DFT results

| Formula | Space group | Case | Theory | Remark | Formation energy [eV/atom] | lab value |
|---|---|---|---|---|---|---|
| ZrTiSi2 | P21/m | - | BLYP | doubtful: it includes the strain energy of another functional's geometry | -0.6 | - |
| Cs2Rb2IrCuC4 | P3m1 | - | MACE-MPA-0 (machine-learned potential) | - | 0.1 | - |
| Ru7Ir3 | P3m1 | - | PW91 | doubtful: it includes the strain energy of another functional's geometry | 0.0 | - |
| HfWO4 | Pc | - | PBE | - | -2.5 | - |
| BiSbS3 | R3m | atomically thin sheet, 1 monolayer | PBE+D3(BJ) | - | -0.4 | - |
| β-InGaO3 | - | - | PBE | doubtful: it includes the strain energy of another functional's geometry | -1.6 | - |
| CuAgAl2S4 | I-4 | - | rSCAN | doubtful: it includes the strain energy of another functional's geometry | -1.0 | - |
| ordered Cd0.5Zn0.5Se0.25S0.75 | Fmm2 | - | PBEsol | - | -0.7 | - |
| AgCoAl | I4mm | - | r2SCAN | - | 0.0 | - |
| Pt7Au | Fm-3m | - | r2SCAN | - | 0.0 | - |
| ordered ZnGa0.5Al1.5O4 | R-3m | - | MACE-MPA-0+D3(BJ) (machine-learned potential) | - | -2.6 | - |
| InPb4Te5 | I4/mmm | - | r2SCAN | doubtful: it includes the strain energy of another functional's geometry | -0.5 | - |
| NaLiNb2O6 | R3 | - | LDA | - | -2.9 | - |
| MgZnSnO4 | Pmc2_1 | - | PBE | - | -1.8 | - |
| CGeSi4 | Imm2 | - | PET-OMat-S (machine-learned potential) | - | 0.2 | - |
| PtNiGe2 | P2_1/m | - | PBE | doubtful: it includes the strain energy of another functional's geometry | -0.4 | - |
| TiSnS2Se2 | P2/m | sheet, 1 layer | LDA | - | -0.7 | - |
| PdPtGeSi | Pmn2_1 | - | PBEsol | - | -0.6 | - |
| AgTlSe | Pnma | - | PET-MAD-S 1.6 (machine-learned potential) | - | -0.3 | formation enthalpy = -74.3 kJ/mol (298 K, EMF) |
| PdNiAlBi | Pmn2_1 | - | PET-OMat-S (machine-learned potential) | - | -0.3 | - |
| ordered Zr0.25Ti0.75O2 | Cmmm | - | LDA | - | -3.5 | - |
| ordered Mn3Al0.5Ga0.5C | Fm-3m | - | PBE | - | -0.2 | - |
| MoP2 | Cmc2_1 | - | SevenNet-l3i5 (machine-learned potential) | - | -0.6 | - |
| MgCdZnO3 | Cm | - | r2SCAN | - | -1.9 | - |
| Na2MoO4 | Fd-3m | - | PBEsol | - | -2.1 | formation enthalpy = -364 kcal/mol (298 K) |
| orthorhombic MoGe2 | - | - | PBE | doubtful: it includes the strain energy of another functional's geometry | -0.1 | - |
| A15 Nb3Al | - | - | MACE-MPA-0 (machine-learned potential) | - | -0.2 | formation enthalpy = -77 kJ/mol (powder, 298 K, Knudsen effusion vapour pressure) |
| LaY3N4 | Pm-3m | - | AM05 | doubtful: it includes the strain energy of another functional's geometry | -1.6 | - |
| rhombohedral ZnIn2S4 | R3m | - | LDA | - | -0.7 | - |
| ordered Al2Zr0.5Ti0.5O5 | Amm2 | - | SevenNet-0 (machine-learned potential) | - | -3.1 | - |
| Mg3P2 | P-3m1 | - | PBEsol+D3 | doubtful: it includes the strain energy of another functional's geometry | -0.7 | Mg3P2 (Ia-3): formation enthalpy = -464.6 kJ/mol (298 K, relative to white phosphorus) |
| willemite-II Si3N4 | I-43d | - | MACE-MPA-0 (machine-learned potential) | - | -1.0 | Si3N4 (β, P63): formation enthalpy = -827.8 kJ/mol, or -1.226 eV/atom |